DFT results

Calculations on trigonal GaAl2B3Sb6 (space group P3m1, No. 156) with SCAN (remark: doubtful: it includes the strain energy of another functional's geometry) yield a formation energy per atom of 0.3 eV per atom.
In experiments on unstrained MgTe (P63mc), the volume is 33.00 Å³/atom (diffraction). Calculations on wurtzite MgTe (-0.5% biaxial strain in the (0001) plane) with revPBE yield an average volume per atom of 35 Å³/atom.
Calculations on orthorhombic W3Pt2Al4 (space group C222, No. 21) with MACE-MPA-0 (machine-learned potential) (remark: without LO-TO splitting) yield a highest optical phonon frequency at Γ of 326 cm-1.
Calculations on orthorhombic Nb3Mo3PtAl (space group Pmm2, No. 25) with PBE (remark: doubtful: it includes the strain energy of another functional's geometry) yield a formation energy per atom of -0.2 eV per atom.
Measurements on unstrained Ta2O5 (Pmmm) find a volume of 12.73 Å³/atom (diffraction). With SevenNet-0 (machine-learned potential), we obtain for orthorhombic Ta2O5 (space group Pmmn, No. 59) (-1.2% biaxial strain in the (001) plane) an average volume per atom of 14 Å³/atom.
With PBEsol, we obtain for monoclinic MgCd2SeTe2 (space group Cm, No. 8) (+1.5% uniaxial strain along [010]) an elastic strain energy of 0.800 meV/atom and a uniaxial normal stress (compression negative) of 0.577 GPa.
With PBE, we obtain for hexagonal NbMoN2 (space group P-6m2, No. 187) a density of states within about 0.2 eV of the Fermi energy of 0.458 states/eV per atom and a ⟨v_F⟩ of 4.786 10⁵ m/s.
Calculations on orthorhombic Fe3NiB2 (space group Fmm2, No. 42) with r2SCAN yield a density of states within about 0.2 eV of the Fermi energy of 0.416 states/eV per atom, a spin polarization near E_F of -31.85 % and a largest atomic spin magnetic moment of 2.397 Bohr magnetons.
In the lab, unstrained CaTiO3 (I4/mcm) shows a volume of 11.76 Å³/atom (298 K, diffraction). With rigid-ion Morse (force field), we obtain for tetragonal CaTiO3 (space group I4/mcm, No. 140) (-1% biaxial strain in the (001) plane) an average volume per atom of 11 Å³/atom.
Calculations on Hf3Si3N8 (space group P-6) with PET-OMAD-S+D3(BJ) (machine-learned potential) yield a frequency of the lowest Γ-point optical mode (negative values denote imaginary frequencies) of -123.8 cm-1.
With HSE06, we obtain for NiAs-type MnSe (space group P6_3/mmc, No. 194) (+3% biaxial strain in the (0001) plane) a magnetic moment per atom of 0.0 μ_B/atom.
Calculations on hexagonal CoFe (space group P-6m2, No. 187) (+2% uniaxial strain along [0001]) with LAK (remark: doubtful) yield a density of states within about 0.2 eV of the Fermi energy of 1.786 states/eV per atom and a ⟨v_F⟩ of 2.519 10⁵ m/s.
With LDA (VWN), we obtain for monoclinic RuCo2NiSi8 (space group C2/m, No. 12) a density of states within about 0.4 eV of the Fermi energy of 0.378 states/eV per atom.
Calculations on monoclinic ordered Hf0.25Ti0.75O2 (space group Pm, No. 6) (+1% biaxial strain in the (001) plane) with PBEsol yield a longest Hf–X distance (X = first-shell neighbor) of 2.101 Å and a perpendicular strain ε_⊥ along the (001) normal of -1.288 %.
Calculations on tetragonal InBP2 (space group P-4m2, No. 115) with PBE yield an average volume per atom of 18 Å³/atom.
With LDA, we obtain for orthorhombic BN (space group Fmm2, No. 42) (-1.2% biaxial strain in the (010) plane) an elastic strain energy of 9.156 meV/atom and an average in-plane stress (σ_xx + σ_yy)/2 (tensile > 0) of -14.31 GPa.